Computed values

Compound	Space group	Case	Theory	Remark	Result	expt.
sodium trifluoroberyllate	P2_13	gap: HSE06	the Bethe-Salpeter equation (on r2SCAN's bands, from HSE06's gap)	-	E_opt (lowest bright exciton, band gap from HSE06) 7.31 eV	-
CoNaP	P4/nmm	-	r2SCAN	-	calculated band-gap energy 0.00 eV	-
lead scandium tantalate	R3	-	a Pourbaix diagram (r2SCAN+rVV10, with tabulated energies of ions and oxides)	-	worst-case fractional loss of atoms other than oxygen and hydrogen by dissolution or gas release in the window pH 5 to 9, 0.6 to 1 V 50 %; product-to-parent volume ratio for oxygen-bearing solids formed at the maximum decomposition driving force over pH 5 to 9 and 0.6 to 1 V 0.5; largest thermodynamic driving force for aqueous decomposition ΔG_pbx from 0.6 to 1 V at pH 5 to 9 0.08 eV/atom; log10 of maximum solubility in mol/kg over pH 5 to 9 and 0.6 to 1 V 0.00	-
Lu2O6SrZr	R3	-	DD-r2SCANH with spin-orbit coupling	-	offset of the lowest direct gap above the band gap computed with DD-r²SCANH 0.00 eV	-
AlK2LiP2	Ibam	-	HSE06	-	calculated band-gap energy 2.64 eV	-
Al3Ge2NiSc3	P-62m	-	r2SCAN	-	formation energy from the elements -0.79 eV/atom	-
ClHS	P-4	-	r2SCAN+D4	-	cell volume per atom 18.9 Å^3/atom	-
Ba8YNi	P-3m1	-	r2SCAN	-	cell volume per atom 54.9 Å^3/atom	-
chromium borate	Pnma	-	PBE	-	cell volume per atom 9.1 Å^3/atom	CrBO3 (R-3c): volume = 8.59 Å³/atom (diffraction)
Ag2BrCl9Cs2La2	C2	-	r2SCAN	-	calculated density 4.11 g cm⁻³; decomposition energy ΔEd (compound minus competing phases) 42 meV atom⁻¹; cohesive energy of the solid 3.83 eV/atom	-
C2Os2Sc	P-3m1	no spin	r2SCAN	-	cell volume per atom 12.2 Å^3/atom	-
antimony triiodide	Pnma	-	r2SCAN+rVV10	-	cell volume per atom 41.6 Å^3/atom	SbI3 (R-3): volume = 42.20 Å³/atom (diffraction)
La2MoO6	I-42m	-	r2SCAN+D4	-	calculated density 5.27 g cm⁻³; decomposition energy ΔEd (compound minus competing phases) 91 meV atom⁻¹	-
xenon tetrafluoride	P2_1/c	-	r2SCAN+D4	-	calculated density 4.23 g cm⁻³	density = 4.04 g/cm³ (monoclinic, X-ray diffraction)
Cu3TiO4	C2/m	-	r2SCAN	-	formation energy from the elements -1.60 eV/atom	-
TlP4F	P21/m	-	r2SCAN+rVV10	-	formation energy from the elements -0.60 eV/atom	-
O5PaU	Ima2	-	r2SCAN+rVV10	-	formation energy from the elements -3.65 eV/atom	-
ordered Hg0.5Cd0.5Sb	P2_12_12_1	-	r2SCAN	-	calculated band-gap energy 0.14 eV	-
CoNaO3Rb	Cmcm	-	r2SCAN+U	-	calculated band-gap energy 0.71 eV	-
HfK2S3	Fddd	-	r2SCAN	-	magnetization M 0.00 Bohr magnetons per atom	-
F6GdY	Pmc2_1	-	r2SCAN	the magnetic order is undecided	maximum magnetic moment on an individual atom 6.89 μ_B; volume magnetization μ0M 0.83 T; energy gain of the FM state over the most stable alternative spin configuration 0.0 meV per magnetic atom	-
BiBr4Te2	P-1	-	r2SCAN+rVV10	-	calculated band-gap energy 1.10 eV	-
CrBr2	C2/m	-	r2SCAN+rVV10	-	maximum magnetic moment on an individual atom 3.52 μ_B; volume magnetization μ0M 0.00 T; energy gain of the FM state over the most stable alternative spin configuration -18 meV per magnetic atom	-
CoO4Tc	I4_1md	-	r2SCAN	-	formation energy from the elements -1.45 eV/atom	-
Fe3Ni6O16Si3	C2	-	HSE06	-	cell volume per atom 9.6 Å^3/atom	-
PdSc	Pnma	-	r2SCAN	-	cell volume per atom 18.5 Å^3/atom	PdSc (Pm-3m): volume = 17.69 Å³/atom (diffraction)
K2Ag4O3	Imma	-	r2SCAN	-	calculated density 4.93 g cm⁻³; decomposition energy ΔEd (compound minus competing phases) 51 meV atom⁻¹; cohesive energy of the solid 3.01 eV/atom	-
TlGaS2	I4/mcm	-	HSE06	-	calculated direct band gap 1.22 eV	TlGaS2 (monoclinic, C2/c): smallest direct gap = 2.62 eV (single crystal, low temperature, exciton peak plus estimated exciton binding energy, exciton absorption)
K2NiF5	P4/mmm	-	HSE06	-	magnetization M 0.00 Bohr magnetons per atom	-
α-NaFeO2-type potassium bismuth sulfide	-	-	r2SCAN	-	calculated band-gap energy 1.78 eV	band gap = 1.55 eV (powder, diffuse reflectance)
CuSe5V3	P1	-	r2SCAN+rVV10	-	calculated density 4.80 g cm⁻³; cohesive energy of the solid 4.23 eV/atom; density of states at the Fermi energy 0.089 per eV per atom	-
AgF4Na	C2/m	-	HSE06	-	calculated band-gap energy 3.54 eV	-